Simulation summary

CaLa2As2Te (P3m1) by HSE → calculated smallest direct gap 1.36 eV
LiThHfN3 (Pnma), non-spin-polarized by r²SCAN → calculated smallest direct gap 0.71 eV
RbSrI3 (Cmcm) by HSE → calculated smallest direct gap 4.84 eV
ScGa3O6 (Pna21) by r²SCAN → calculated smallest direct gap 3.80 eV
Mg2(CH2O2N)(BO3) (C2) by HSE → calculated smallest direct gap 6.28 eV
Cs2TlSb (Fm-3m) by HSE → calculated smallest direct gap 1.05 eV
TiTeF8 (I-42m) by r²SCAN+rVV10 → calculated smallest direct gap 3.04 eV
Li3Cr4O8 (P1) by r²SCAN+U → calculated smallest direct gap 0.13 eV
BaGeO2(SO4) (P21) by r²SCAN → calculated smallest direct gap 3.83 eV
Sr2YMnO5 (P4/nmm) by r²SCAN+U → calculated smallest direct gap 1.54 eV
Cs8MoAs14O4 (C2) by HSE → calculated smallest direct gap 2.13 eV, calculated fundamental gap including spin–orbit effects 2.09 eV
Cr2ReO6 (P42/mnm) by r²SCANh → calculated smallest direct gap 1.43 eV, crystallographic density D_x 7.01 g/cm³, decomposition energy ΔE_d (compound minus competing phases) -1 meV per atom
GeReS3 (P21/c) by HSE → calculated smallest direct gap 1.09 eV, calculated fundamental gap including spin–orbit effects 0.98 eV
ZnNi3S4 (Pmn21) by r²SCAN+rVV10 → calculated smallest direct gap 0.79 eV
Y2Zn2O5 (Pnma) by r²SCAN → calculated smallest direct gap 2.65 eV
Zn7Be7Se10S4 (Fdd2) by HSE → calculated smallest direct gap 3.62 eV
ScF3 (P6322) by HSE → calculated smallest direct gap 9.13 eV
Cs4NaPbNS3 (P-1) by r²SCAN → calculated smallest direct gap 0.82 eV
Lu2HgSiO6 (C2/c) by r²SCAN+rVV10 → calculated smallest direct gap 2.86 eV
MnTeCl6 (Pnn2) by HSE → calculated smallest direct gap 3.15 eV
Li3GeS2 (R-3m) by r²SCAN → calculated smallest direct gap 0.37 eV
LiSmO2 (Pnma) by r²SCANh (remark: 4f levels left out) → calculated smallest direct gap 5.79 eV
ordered Mg0.5Cd0.5S (Cmmm) by HSE → calculated smallest direct gap 3.31 eV, calculated fundamental gap including spin–orbit effects 3.30 eV
Sr3PbSe4 (Cmcm) by HSE → calculated smallest direct gap 1.39 eV, calculated fundamental gap including spin–orbit effects 0.69 eV
wurtzite GaN (P63mc) by HSE → calculated smallest direct gap 3.25 eV, calculated fundamental gap including spin–orbit effects 3.24 eV [lab value: band gap 3.4 eV (hexagonal), band gap 3.34 eV]
monoclinic Y2O3 (C2/m) by r²SCANh → calculated smallest direct gap 5.65 eV, calculated fundamental gap including spin–orbit effects 5.44 eV, crystallographic density D_x 5.48 g/cm³, decomposition energy ΔE_d (compound minus competing phases) 35 meV per atom [lab value: density 5.43 g/cm³ (monoclinic); Y2O3 (cubic, Ia-3): band gap 5.6 eV]
Sr5VSb4 (R3) by r²SCAN → calculated smallest direct gap 0.22 eV
Co2GeO4 (I-42d) by HSE → calculated smallest direct gap 3.28 eV, calculated fundamental gap including spin–orbit effects 3.12 eV [lab value: Co2GeO4 (Fd-3m): band gap 3.16 eV (diffuse reflectance)]
Fr6Te2S (Pnma) by HSE → calculated smallest direct gap 2.22 eV
SrMgFe4O8 (P21) by HSE → calculated smallest direct gap 4.44 eV, crystallographic density D_x 3.78 g/cm³
Mg3B6C8 (C2/c) by HSE → calculated smallest direct gap 1.57 eV
Mg2ScNbO6 (R3) by r²SCAN → calculated smallest direct gap 4.52 eV